Computed values

| compound | symmetry | case | experiment | functional | remark | result |
|---|---|---|---|---|---|---|
| Ag$_2$CaGeO$_4$ | I-42m | +2.4% uniaxial strain along [100], other dimensions held | - | LDA | doubtful | hole eff. mass (directional harmonic avg.) 0.798 m_0 |
| BaSrZr2O6 | Pmm2 | -0.5% uniaxial strain along [010] | - | MACE-MPA-0 (machine-learned potential) | - | V/N 15.1 Å3/atom |
| rock-salt PbTe | Fm-3m | - | smallest direct gap 0.32 eV (rocksalt, 300 K, direct) | PBE0 | - | theoretical minimum direct energy gap 1.637 eV |
| BaF$_4$Ni | Cmc2$_1$ | - | - | LAK | doubtful | hole eff. mass (directional harmonic avg.) 7.649 m_0 |
| CoGa$_5$Y | P4/mmm | at 3 GPa | - | PET-MAD-S 1.6 (machine-learned potential) | without LO-TO splitting | highest phonon wavenumber at q = 0 (without LO–TO splitting) 266 cm⁻¹ |
| Bi$_6$SeTe$_5$ | P3m1 | -2% biaxial strain in the (0001) plane | - | PBE+D3(BJ) | doubtful: the k-points may have missed a band edge, or a crossing of bands | theoretical band gap E$_g$ 0.19 eV |
| AgMo | Cmme | - | - | SevenNet-l3i5 (machine-learned potential) | doubtful: it relaxed to a cell whose proportions differ from the given one's by over 8% | V/N 16.8 Å3/atom |
| Sr3HfTi2O9 | P4/mmm | +4.5% shear strain between [100] and [001] | - | GGA-PBE | doubtful: the cell may not be fully relaxed | total energy per atom referenced to zero strain 7.828 meV/atom |
| BiCuMn$_2$Se$_4$ | Cm | - | - | mBJ | - | maximum local spin moment 4.239 μ_B |
| Cu$_2$Nb$_2$O$_7$ | C2 | - | - | GGA-PBE | doubtful | formation energy from the elements -1.85 eV per atom |
| I$_6$Mg$_2$Pb | R3m | -2.4% uniaxial strain along [0001] | - | PBE+D3(BJ) | - | lattice parameter a 4.245 angstrom; lattice constant c 61.28 angstrom; ρ 5.298 g/cc; avg. NN distance r$_{NN}$ 3.024 angstrom; shortest bond length from I to its first coordination sphere 2.939 angstrom; d$_{max}$ from I to its first coordination shell 3.195 angstrom |
| CdMgO$_3$Zn | P3m1 | -1.5% uniaxial strain along [1-100] | - | GLLB-SC | - | hole eff. mass (directional harmonic avg.) 1.251 m_0 |
| Te-I | - | -3% uniaxial strain along [1-100] | unstrained Te (hexagonal, P3121): band gap 0.34 eV | PBE+D3(BJ) | doubtful: the gap is so narrow that the bands may be crossed or inverted | theoretical minimum direct energy gap 0.031 eV |
| Cs | Im-3m | - | C11 2.47 GPa (bcc, single crystal, 78 K), C12 2.06 GPa (cubic, single crystal, 78 K), C44 1.48 GPa (bcc, single crystal, 78 K) | PET-OMAD-S (machine-learned potential) | - | elastic constant C$_{11}$ -9.24 GPa; elastic constant C$_{12}$ 8.71 GPa; elastic constant C$_{44}$ -9.88 GPa |
| ordered Ge$_{0.5}$Si$_{0.5}$O$_2$ | P2$_1$ | - | - | optB86b-vdW | - | electron effective mass m* 0.58 m_0 |
| CGePbSe | P3m1 | - | - | rev-vdW-DF2 | - | ρ 7.706 g/cc; avg. NN distance r$_{NN}$ 2.214 angstrom; lattice parameter a 3.257 angstrom; lattice constant c 8.699 angstrom; mean bond length between the Ge site and its 3 nearest neighbours 1.964 angstrom |
| ordered W$_{0.5}$Mo$_{0.5}$Se$_2$ | P-6m2 | - | - | GLLB-SC | - | hole eff. mass (directional harmonic avg.) 0.985 m_0 |
| ordered Mg$_{0.5}$Cd$_{0.5}$Ag | Fm-3m | - | volume 18.29 Å³/atom (diffraction) | r²SCAN | - | V/N 18.3 Å3/atom |
| Ag$_5$CuSn$_6$ | P-3m1 | -1.5% biaxial strain in the (0001) plane | - | LDA | - | ε$_{zz}$ (z normal to the (0001) plane) 1.203 % |
| ordered Hf$_{0.5}$Ti$_{0.5}$N | P4/nmm | - | - | PET-MAD-S 1.6 (machine-learned potential) | - | bulk modulus 228 GPa |
| C$_2$Nb$_3$ | P6$_3$/mmc | - | - | AM05 | - | DOS near E$_F$ (about ±0.2 eV) 0.654 states/eV per atom |
| Zr2TiPdSi4 | Pm | -1.2% biaxial strain in the (001) plane | - | PET-MAD-S 1.6 (machine-learned potential) | - | V/N 16.4 Å3/atom |
| ordered Mg$_{0.5}$Zn$_{0.5}$O | P3m1 | - | Mg0.5Zn0.5O (alloy, P63mc): band gap 4.5 eV (film) | PW91 | - | theoretical minimum direct energy gap 1.603 eV |
| Co2NF | R3m | - | - | r2SCAN+rVV10 | - | net magnetic moment μ 0.67 μB per atom |